Crystal & Space group & Theory & Remark & Bulk modulus [GPa] & experiment \\
\hline
Ge3SnPb4 & Cm & SevenNet-l3i5 (machine-learned potential) & doubtful: it relaxed to a cell whose proportions differ from the given one's by over 8% & 37 & - \\
Ca2ZnGa6 & C2/m & MACE-MPA-0 (machine-learned potential) & - & 43 & - \\
YInSn & P3m1 & MACE-MPA-0 (machine-learned potential) & - & 56 & - \\
Cu2CaBaSi2 & P-3m1 & DFT-PBEsol & - & 62 & - \\
ScSbSe3 & Cm & rVV10 & - & 39 & - \\
cadmium silicon phosphide & I-42d & DFT-PBEsol & - & 83 & bulk modulus = 97 GPa (chalcopyrite) \\
PtCo2Fe & I-4m2 & DFT-PBEsol & - & 232 & - \\
Sn2CuPdLa & P21/m & DFT-PBEsol & - & 95 & - \\
GaFe3Ta2 & P63/mmc & SevenNet-l3i5 (machine-learned potential) & - & 179 & - \\
Ca3MgAg2 & P4/mmm & PET-MAD-S 1.6 (machine-learned potential) & - & 35 & - \\
In2ZnLa3 & P4/mmm & DFT-PBEsol & - & 52 & - \\
Cu2CaP2 & P4/nmm & MACE-MPA-0 (machine-learned potential) & - & 84 & - \\
Mg2Si & Fm-3m & DFT-PBEsol & - & 57 & bulk modulus = 55 GPa \\
ScRhAs & P-62m & DFT-PBEsol & - & 163 & - \\
CaSr3O4 & Pm-3m & DFT-r2SCAN & - & 98 & - \\
InSb3SeSTe4 & Pm & PET-OMAD-S+D3(BJ) (machine-learned potential) & - & 46 & - \\
Cu2Pt3Fe & Cmmm & EAM (force field) & - & 200 & - \\
Na2LiBa3SbBi2 & Amm2 & DFT-r2SCAN & - & 27 & - \\
Cu7PtAu & Imm2 & PET-OMAD-S (machine-learned potential) & - & 166 & - \\
Cu2SrBaGe6 & Amm2 & MACE-MPA-0 (machine-learned potential) & - & 54 & - \\
Sc8MnFeCu6 & Fmmm & PET-OMat-S (machine-learned potential) & - & 80 & - \\
Co3Rh & R-3m & DFT-PBEsol & - & 235 & - \\
Al2RuNb & P4/mmm & PET-OMAD-S (machine-learned potential) & - & 165 & - \\
GaIn2Sc6Al3N12 & P-1 & PET-OMat-S (machine-learned potential) & - & 201 & - \\
V5Ti & C2/m & MEAM (force field) & - & 149 & - \\
Fe5Pd7 & C2/m & MEAM (force field) & - & 168 & - \\
Ta2MoWS8 & Pmm2 & rVV10 & - & 56 & - \\
HgCd4O5 & C2/m & MACE-MPA-0 (machine-learned potential) & - & 121 & - \\
OsCs2O4 & I-42m & DFT-HSE06 & - & 14 & - \\
La6SbBiAs4 & C2 & PET-OMAD-S (machine-learned potential) & - & 61 & - \\
Ga3NiBa & I4mm & DFT-PBEsol & - & 67 & - \\
Th2NBiO & I-4m2 & MACE-MPA-0 (machine-learned potential) & - & 91 & - \\